Computed values

MACE-MPA-0 (machine-learned potential) gives GeSc₂Te₄ [C2/m, No. 12] an atomic volume of 29.9 Å³/atom.
PBEsol predicts that Cs₂F₆Rh [P-3m1, No. 164] has an atomic volume of 18.3 Å³/atom.
r2SCAN predicts that Br₃CoCs [P6₃/mmc, No. 194] has an atomic volume of 31.6 Å³/atom.
PBEsol gives AsBe₂P₃Si₂ [P1, No. 1] (P1 ordering, 58% unlike pairs) an atomic volume of 17.1 Å³/atom.
PBEsol+U gives delafossite AgO₂Sc an atomic volume of 13.5 Å³/atom.
MACE-MPA-0 (machine-learned potential) gives La₃Mg₂O₈Y [Amm2, No. 38] an atomic volume of 13.4 Å³/atom.
r2SCAN predicts that PdSn₃ [Cmce, No. 64] ((001) plane strained biaxially by -0.5%) has an atomic volume of 22.9 Å³/atom. In the lab, unstrained PdSn3 (Cmce) shows a volume of 22.60 Å³/atom (diffraction).
PBEsol gives Hg2Zn5S5Se2 [R3m] (-0.8% biaxial strain in the (0001) plane) an atomic volume of 21.6 Å³/atom.
PBEsol predicts that Nb₅Ni [Cmmm, No. 65] (-1% axial strain in the [001] direction) has an atomic volume of 16.2 Å³/atom. Measurements on unstrained Nb5Ni (Fd-3m) find a volume of 16.44 Å³/atom (diffraction).
r2SCAN+D4 gives AlH₆Lu [R-3m, No. 166] (P = 6 GPa) an atomic volume of 7.4 Å³/atom.
r2SCAN gives CsGaTe2 [Ama2] an atomic volume of 46.7 Å³/atom. In the lab, CsGaTe2 (C2/c) shows a volume of 38.40 Å³/atom (diffraction).
rVV10 predicts that 3R-tantalum(IV) selenide (P = 4 GPa) has an atomic volume of 21.3 Å³/atom. When TaSe2 (P63/mmc) at ambient pressure is measured, the volume is 21.67 Å³/atom (diffraction).